First-principles data

MACE-MPA-0 (machine-learned potential) predicts that InNb6Si (Pm-3, no. 200) (remark: without LO-TO splitting) has a highest-frequency Γ mode without LO–TO splitting of 211 1/cm. PBEsol predicts that CoLa2O4 (I4/mmm, no. 139) ((001) biaxial strain, ε = -2.4%) has a cell volume per atom of 12.5 Å^3/atom. Measurements on unstrained CoLa2O4 (Cmce) find a volume of 13.50 Å³/atom (diffraction). PBEsol gives Br2FeNiP2 (Pm, no. 6) (at 3 gigapascals) an a-axis lattice constant of 5.162 Å, a lattice parameter b of 3.355 Å, a lattice constant c of 5.582 Å, a calculated density of 5.782 g/cm³, an average distance from each atom to its closest neighbor of 2.243 Å and a shortest Ni–neighbor distance in the first coordination shell of 2.176 Å. PW91 gives NbO2SSr (P4/mmm, no. 123) a density of states within about 0.2 eV of the Fermi energy of 0.259 states/eV per atom. PBEsol predicts that ordered Sn0.5Ge0.5O2 (Cmmm, no. 65) ((001) biaxial strain, ε = -2%) has a frequency of the lowest Γ-point optical mode (negative values denote imaginary frequencies) of 99.98 1/cm. r²SCAN gives HfNW (Cm, no. 8) a density of states within about 0.2 eV of the Fermi energy of 0.290 states/eV per atom. r²SCAN predicts that Co2NiRuSi8 (R3m, no. 160) (at 5 gigapascals) has a density of states within about 0.4 eV of the Fermi energy of 0.281 states/eV per atom. PET-OMat-S (machine-learned potential) predicts that zincblende Sn0.5Ge0.5 (at 3 gigapascals) has a cell volume per atom of 28.3 Å^3/atom. PBE gives Al2As5B3 (C2, no. 5) a static k value of 11.9. PBE predicts that Ag3Li3Sn2 (R3m, no. 160) (-0.5% [1-100] uniaxial strain) has a cell volume per atom of 18.3 Å^3/atom. PBEsol predicts that Ga3PdSr (Cmcm, no. 63) (+3% [100] uniaxial strain) has a density of states within about 0.2 eV of the Fermi energy of 0.301 states/eV per atom, an E(ε) − E(0) of 4.609 meV/atom and a uniaxial normal stress (compression negative) of 2.286 GPa. LDA gives OP2V4 (P-6m2, no. 187) (at 10 gigapascals) a density of states within about 0.2 eV of the Fermi energy of 1.094 states/eV per atom. PET-OMat-S (machine-learned potential) predicts that CdHgS3Zn (P3m1, no. 156) has a formation energy per atom of -0.50 eV per atom. MACE-MPA-0 (machine-learned potential) gives Hf5N6Zr (P4/mmm, no. 123) a bulk elastic modulus of 277 GPa. r²SCAN predicts that CuNi (Cmmm, no. 65) has a mean magnitude of the group velocity on the Fermi surface of 3.448 10⁵ m/s. MACE-MPA-0+D3(BJ) (machine-learned potential) predicts that wurtzite magnesium telluride (+1.5% equibiaxial strain in (0001), other strain components zero) (remark: without LO-TO splitting) has a highest-frequency Γ mode without LO–TO splitting of 243 1/cm.